{"compound": "GdSi", "space_group": "Pnma", "method": "r2SCAN0", "net magnetic moment μ [Bohr magnetons per atom]": 3.9, "experimental value": "saturation moment per atom = 3.65 μB (single crystal, in a saturating field, 4.2 K, pulsed-field magnetization up to 40 T)"}
{"compound": "Na2SO3", "space_group": "P-3", "method": "r2SCAN+D4", "mean atomic volume [Å³ per atom]": 13, "experimental value": "volume = 13.10 Å³/atom (diffraction)"}
{"compound": "Yb-211 (BaYb₂CuO₅)", "method": "HSEsol", "unit-cell parameter a [Å]": 11.924, "b-axis length [Å]": 5.549, "cell parameter along the c axis [Å]": 6.999, "experimental value": "a = 12.065, b = 5.615, c = 7.057 Å (diffraction, on the paper's own axes)"}
{"compound": "LiNiPO4", "space_group": "Pnma", "method": "PBE+U", "remark": "the highest polar mode's", "TO phonon wavenumber at the Brillouin zone centre [cm^-1]": 1092}
{"compound": "I1 S1 Sc1", "space_group": "Pmmn", "method": "r2SCAN0", "mean atomic volume [Å³ per atom]": 31}
{"compound": "Co3 Nb1", "space_group": "P6₃mc", "method": "BEEF-vdW", "Nb spin moment [μ_B]": 0.36, "Co spin moment [μ_B]": 1.56}
{"compound": "tetragonal CsAuCl3 perovskite", "space_group": "I4/mmm", "method": "optB86b-vdW", "mean atomic volume [Å³ per atom]": 29, "experimental value": "volume = 30.49 Å³/atom (diffraction)"}
{"compound": "H2 O7 Ti3", "space_group": "C2/m", "method": "DFT (r2SCAN)", "cohesive energy per atom [eV/atom]": 5.89}
{"compound": "Na2B8O13", "space_group": "P21/c", "method": "revTPSS", "calculated band gap Eg [eV]": 5.7}
{"compound": "Heusler Ni₂TiSn", "method": "BLYP", "mean atomic volume [Å³ per atom]": 15, "experimental value": "volume = 14.11 Å³/atom (diffraction)"}
{"compound": "parascandolaite (KMgF₃)", "method": "B3LYP", "calculated minimum direct band gap [eV]": 9.91}
{"compound": "L12 LuPt₃", "space_group": "Pm-3m", "method": "rev-vdW-DF2", "formation energy [eV/atom]": -1.1}
{"compound": "wurtzite GaN", "space_group": "P6₃mc", "method": "vdW-DF2", "unit-cell parameter a [Å]": 3.279, "cell parameter along the c axis [Å]": 5.359, "experimental value": "a = 3.19, c = 5.19 Å (hexagonal)"}
{"compound": "Rb2CuVS4", "space_group": "Fddd", "method": "HSE06+D3", "mean atomic volume [Å³ per atom]": 25, "experimental value": "volume = 26.55 Å³/atom (293 K, diffraction)"}
{"compound": "rocksalt AgCl", "space_group": "Fm-3m", "system": "on the r2SCAN structure", "method": "HSE06 with spin-orbit coupling", "calculated band gap Eg [eV]": 2.4, "experimental value": "band gap = 3.25 eV"}
{"compound": "Os", "space_group": "P6₃/mmc", "method": "revPBE+D3", "vL [km s⁻¹]": 5.98, "transverse sound velocity vt [km s⁻¹]": 3.56, "θD [K]": 488, "experimental value": "longitudinal speed of sound = 5750 m/s (polycrystal, 293 K), transverse speed of sound = 3340 m/s (hcp), Debye temperature = 500 K (hexagonal)"}
{"compound": "rocksalt KI", "method": "vdW-DF-cx", "calculated minimum direct band gap [eV]": 4.03, "experimental value": "band gap = 6.3 eV (direct)"}
{"compound": "YbTe", "space_group": "Fm-3m", "method": "B3LYP", "formation energy [eV/atom]": -1.8}
{"compound": "Ba1 O9 Ti4", "space_group": "Pmmn", "method": "PBE+D3", "calculated minimum direct band gap [eV]": 3.07}
{"compound": "rock-salt LaS", "space_group": "Fm-3m", "method": "SCAN", "bulk elastic modulus [GPa]": 86, "experimental value": "bulk modulus = 89 GPa"}
{"compound": "cubic CdF₂", "method": "DFT (r2SCAN)", "vL [km s⁻¹]": 5.01, "θD [K]": 327, "experimental value": "longitudinal speed of sound = 4.838 km/s (fluorite, 295 K, Hill average of single-crystal constants, ultrasonic pulse), Debye temperature = 317 K (CaF2 type, 298 K, diffraction, X-ray Debye-Waller factors)"}
{"compound": "Bi2 Ca1 Mg2", "space_group": "P-3m1", "method": "DFT (LDA)", "calculated band gap Eg [eV]": 0.6}
{"compound": "F5 Mo1", "space_group": "C2/m", "method": "PBE0", "remark": "it relaxed far from the starting structure", "calculated minimum direct band gap [eV]": 3.38}
{"compound": "Pt1 Se2", "space_group": "P-3m1", "method": "DFT (PBEsol)", "unit-cell parameter a [Å]": 3.760, "cell parameter along the c axis [Å]": 4.869, "experimental value": "a = 3.724, c = 5.062 Å (trigonal, C6)"}
{"compound": "Li1 N1 O3", "space_group": "R-3c", "method": "RPBE", "unit-cell parameter a [Å]": 4.865, "cell parameter along the c axis [Å]": 16.166, "experimental value": "a = 4.692, c = 15.215 Å (single crystal, single-crystal X-ray diffraction)"}
{"compound": "paraelectric SbSI", "system": "on the r2SCAN+rVV10 structure", "method": "r2SCAN0", "calculated band gap Eg [eV]": 3.1, "experimental value": "band gap = 1.9 eV (powder, room-temperature diffuse reflectance)"}
{"compound": "alpha-Fe₂O₃", "space_group": "R-3c", "method": "BLYP", "Fe spin moment [μ_B]": 3.32, "experimental value": "ordered moment = 5 μB (α, corundum, for Fe, approximate, neutron diffraction)"}
{"compound": "YAG (Y₃Al₅O₁₂)", "method": "SCAN", "mean atomic volume [Å³ per atom]": 11, "experimental value": "volume = 10.82 Å³/atom (296 K, diffraction)"}
{"compound": "Ga1 S8 V4", "space_group": "F-43m", "method": "r2SCAN+D3", "C33 [GPa]": 146, "C44 [GPa]": 61.0, "C66 [GPa]": 61.0}
{"compound": "epsilon-FeSi", "space_group": "P2₁3", "method": "revTPSS", "bulk elastic modulus [GPa]": 247, "experimental value": "bulk modulus = 160 GPa (B20, powder, neutron diffraction)"}
{"compound": "Ba5 Nb4 O15", "space_group": "P-3m1", "method": "DFT (r2SCAN)", "unit-cell parameter a [Å]": 5.811, "cell parameter along the c axis [Å]": 11.821, "experimental value": "a = 5.79, c = 11.75 Å (Ba5Ta4O15 type)"}
{"compound": "orthorhombic K₃SbS₄", "method": "optB88-vdW", "unit-cell parameter a [Å]": 10.641, "b-axis length [Å]": 11.213, "cell parameter along the c axis [Å]": 7.666, "experimental value": "a = 10.712, b = 11.289, c = 7.705 Å (diffraction, on the paper's own axes)"}